{"compound": "palmierite-type Ba3Nb2O8", "system": "Na dopant on a Nb site, on 1 of 4 sublattice sites", "method": "DFT-r2SCAN", "calculated widest band gap in the vicinity of the Fermi level [eV]": 2.229, "calculated ε(lowest unoccupied) − ε(highest occupied) [eV]": 0.000}
{"compound": "tetragonal SnTiO3", "system": "Sb dopant on a Sn site, on 1 of 8 sublattice sites", "method": "DFT-HSE06", "calculated widest band gap in the vicinity of the Fermi level [eV]": 1.659, "calculated ε(lowest unoccupied) − ε(highest occupied) [eV]": 0.000, "total spin moment per cell [μB]": 0.997, "maximum local spin moment [μB]": 0.153, "measured": "undoped SnTiO3 (R-3): band gap 1.82 eV (powder, diffuse reflectance)"}
{"compound": "ordered PtS0.5Se1.5", "system": "neutral vacant Se site (site 2 of 6) in a sheet, calculated in a cell of 36 atoms", "method": "TM", "calculated widest band gap in the vicinity of the Fermi level [eV]": 0.617, "calculated ε(lowest unoccupied) − ε(highest occupied) [eV]": 0.617}
{"compound": "InSn2Br5", "space_group": "Fmmm", "system": "Zn substituting for In, 1 in 4", "method": "SOGGA", "remark": "doubtful: the cell's symmetry or starting geometry may have kept it from a lower structure", "calculated widest band gap in the vicinity of the Fermi level [eV]": 1.015, "calculated ε(lowest unoccupied) − ε(highest occupied) [eV]": 0.328}
{"compound": "Na2MnSiO4", "space_group": "Pc", "system": "Sr substituting for Na (site 1 of 2), 1 in 8", "method": "DFT-PBEsol", "remark": "doubtful: the moment doesn't fit the electron count, so bands are partly filled on this k-mesh", "calculated widest band gap in the vicinity of the Fermi level [eV]": 1.118, "calculated ε(lowest unoccupied) − ε(highest occupied) [eV]": 0.000}
{"compound": "Cs2CaCd2S4", "space_group": "No. 12", "system": "neutral vacant S site (3-fold site), calculated in a cell of 36 atoms", "method": "DD-PBE0", "calculated widest band gap in the vicinity of the Fermi level [eV]": 3.181, "calculated ε(lowest unoccupied) − ε(highest occupied) [eV]": 3.181}
{"compound": "MgY2SiO6", "space_group": "R-3", "system": "neutral Si vacancy, 40-atom cell", "method": "RS-DDH", "calculated widest band gap in the vicinity of the Fermi level [eV]": 4.787, "calculated ε(lowest unoccupied) − ε(highest occupied) [eV]": 0.000, "total spin moment per cell [μB]": 4, "maximum local spin moment [μB]": 0.577}
{"compound": "In4GaAl2P7", "space_group": "No. 44", "method": "optB88-vdW", "calculated widest band gap in the vicinity of the Fermi level [eV]": 1.087, "calculated ε(lowest unoccupied) − ε(highest occupied) [eV]": 1.087}
{"compound": "LiFeO3", "space_group": "No. 1", "system": "neutral vacant Li site (site 2 of 2), calculated in a cell of 30 atoms", "method": "HISS", "remark": "not the ground state; doubtful", "calculated widest band gap in the vicinity of the Fermi level [eV]": 1.697}
{"compound": "MgHgZnS3", "space_group": "No. 156", "system": "Ag dopant on a Hg site (site 2 of 2), on 1 of 6 sublattice sites", "method": "DFT-HSE06", "calculated widest band gap in the vicinity of the Fermi level [eV]": 1.887, "calculated ε(lowest unoccupied) − ε(highest occupied) [eV]": 0.000}
{"compound": "Ga8Se3S5", "space_group": "P3m1", "system": "neutral S vacancy (site 2 of 5), 48-atom cell", "method": "DD-r2SCANH", "calculated widest band gap in the vicinity of the Fermi level [eV]": 1.442, "calculated ε(lowest unoccupied) − ε(highest occupied) [eV]": 1.442}
{"compound": "ordered W0.2Mo0.8S1.6Se0.4", "space_group": "No. 8", "system": "P dopant on a S site (site 4 of 8), on 1 of 24 sublattice sites", "method": "GFN1-xTB (tight binding)", "remark": "doubtful: it relaxed to a cell whose proportions differ from the given one's by over 8%", "calculated widest band gap in the vicinity of the Fermi level [eV]": 0.361, "calculated ε(lowest unoccupied) − ε(highest occupied) [eV]": 0.000}
{"compound": "BSeS", "space_group": "No. 2", "system": "neutral vacant Se site, calculated in a cell of 36 atoms", "method": "DD-RSH-CAM", "calculated widest band gap in the vicinity of the Fermi level [eV]": 3.377, "calculated ε(lowest unoccupied) − ε(highest occupied) [eV]": 3.377}
{"compound": "magnesium aluminate", "space_group": "No. 141", "method": "DD-r2SCANH", "calculated widest band gap in the vicinity of the Fermi level [eV]": 9.134, "calculated ε(lowest unoccupied) − ε(highest occupied) [eV]": 9.134}
{"compound": "metacinnabar (mercury sulfide)", "system": "Zr dopant on a Hg site, 12.5% Zr doping", "method": "DFT-HSE06", "calculated widest band gap in the vicinity of the Fermi level [eV]": 0.627, "measured": "HgS (F-43m): optical gap 0.54 eV (film, absorption edge from transmission and reflection)"}
{"compound": "Ge8SSe6Te", "space_group": "P1", "system": "Sn substituting for Ge (site 4 of 8), 1 in 24", "method": "DFT-HSE06", "calculated widest band gap in the vicinity of the Fermi level [eV]": 0.541, "calculated ε(lowest unoccupied) − ε(highest occupied) [eV]": 0.541}
{"compound": "MgZn6O7", "space_group": "No. 160", "system": "neutral vacant Zn site (site 3 of 6), calculated in a cell of 42 atoms", "method": "PBE0", "remark": "doubtful: the run may have ended in a false, metastable or unconverged electronic or spin state", "calculated widest band gap in the vicinity of the Fermi level [eV]": 1.107}
{"compound": "ordered BaSe1.5S0.5", "space_group": "No. 1", "system": "neutral vacant Se site (site 3 of 3), calculated in a cell of 36 atoms", "method": "DFT-HSE06", "calculated widest band gap in the vicinity of the Fermi level [eV]": 1.741, "calculated ε(lowest unoccupied) − ε(highest occupied) [eV]": 1.741}
{"compound": "Ca2RuH6", "space_group": "Fm-3m", "system": "Li substituting for Ca, 1 in 8", "method": "DFT-HSE06", "remark": "doubtful: the run may have ended in a false, metastable or unconverged electronic or spin state", "calculated widest band gap in the vicinity of the Fermi level [eV]": 2.462, "calculated ε(lowest unoccupied) − ε(highest occupied) [eV]": 0.725}
{"compound": "Zr2SnPtSe8", "space_group": "No. 156", "system": "neutral interstitial O, calculated in a cell of 36 atoms", "method": "HSE06+D3(BJ)", "calculated widest band gap in the vicinity of the Fermi level [eV]": 0.357, "calculated ε(lowest unoccupied) − ε(highest occupied) [eV]": 0.357}
{"compound": "Tl2ZrCl4Br2", "space_group": "C2/m", "system": "S substituting for Br, 1 in 8", "method": "PBE0", "remark": "doubtful", "calculated widest band gap in the vicinity of the Fermi level [eV]": 2.438}
{"compound": "PbCdS2", "space_group": "No. 8", "system": "Bi dopant on a Pb site (site 2 of 3), 8.33% Bi doping", "method": "r2SCAN+rVV10", "calculated widest band gap in the vicinity of the Fermi level [eV]": 1.258, "calculated ε(lowest unoccupied) − ε(highest occupied) [eV]": 0.000}
{"compound": "Cs4KCuO2Se", "space_group": "P4/mmm", "system": "Br substituting for Se, 1 in 4", "method": "DFT-HSE06", "calculated widest band gap in the vicinity of the Fermi level [eV]": 1.508, "maximum local spin moment [μB]": 0.041}
{"compound": "Sn2SiGe3", "space_group": "No. 1", "method": "DFT-HSE06", "calculated widest band gap in the vicinity of the Fermi level [eV]": 0.215, "calculated ε(lowest unoccupied) − ε(highest occupied) [eV]": 0.215}
{"compound": "Sr2VPO7", "space_group": "Cm", "system": "Na substituting for Sr, 1 in 6", "method": "DD-r2SCANH", "calculated widest band gap in the vicinity of the Fermi level [eV]": 4.899, "calculated ε(lowest unoccupied) − ε(highest occupied) [eV]": 1.644, "total spin moment per cell [μB]": 1, "maximum local spin moment [μB]": 0.467}
{"compound": "SrNb2V2O11", "space_group": "No. 8", "system": "Zr dopant on a vanadium site (site 1 of 2), on 1 of 4 sublattice sites", "method": "DFT-HSE06", "calculated widest band gap in the vicinity of the Fermi level [eV]": 1.908, "calculated ε(lowest unoccupied) − ε(highest occupied) [eV]": 1.820, "total spin moment per cell [μB]": 1, "maximum local spin moment [μB]": 0.448, "measured": "undoped SrNb2V2O11 (Cm): band gap 2.01 eV (powder, UV-vis diffuse reflectance)"}
{"compound": "K2NiBr5", "space_group": "No. 107", "system": "S dopant on a Br site (5-fold site), on 1 of 20 sublattice sites", "method": "DFT-HSE06", "calculated widest band gap in the vicinity of the Fermi level [eV]": 1.033, "calculated ε(lowest unoccupied) − ε(highest occupied) [eV]": 1.033, "total spin moment per cell [μB]": 3, "maximum local spin moment [μB]": 1.153}
{"compound": "InGaO3 II", "method": "DFT-HSE06", "calculated widest band gap in the vicinity of the Fermi level [eV]": 3.286, "calculated ε(lowest unoccupied) − ε(highest occupied) [eV]": 3.286, "measured": "InGaO3 (β-Ga2O3 type, C2/m): band gap 3.3 eV (approximate)"}
{"compound": "ordered Ga0.625Al0.375P0.25As0.75", "space_group": "No. 6", "system": "neutral As-on-P antisite defect (next to 1 Al and 3 Ga), calculated in a cell of 32 atoms", "method": "DFT-r2SCAN", "calculated widest band gap in the vicinity of the Fermi level [eV]": 1.476, "calculated ε(lowest unoccupied) − ε(highest occupied) [eV]": 1.476}
{"compound": "ordered In1.5Ga0.5O3", "space_group": "No. 148", "system": "Zn dopant on a Ga site (site 2 of 2), on 1 of 4 sublattice sites", "method": "DFT-r2SCAN", "calculated widest band gap in the vicinity of the Fermi level [eV]": 1.689, "calculated ε(lowest unoccupied) − ε(highest occupied) [eV]": 0.000}
{"compound": "ordered Si0.5Ge0.5", "space_group": "No. 44", "method": "HSE06@PBE", "calculated widest band gap in the vicinity of the Fermi level [eV]": 1.006, "calculated ε(lowest unoccupied) − ε(highest occupied) [eV]": 1.006, "measured": "Si0.5Ge0.5 (alloy, amorphous): optical gap 1.45 eV (film, hydrogenated a-Si,Ge:H, about 50 at.% Ge, glow discharge, Tauc plot)"}
{"compound": "Cd2Sn3ZnO6", "space_group": "Cm", "method": "r2SCAN+D3(BJ)", "calculated widest band gap in the vicinity of the Fermi level [eV]": 0.583, "calculated ε(lowest unoccupied) − ε(highest occupied) [eV]": 0.051}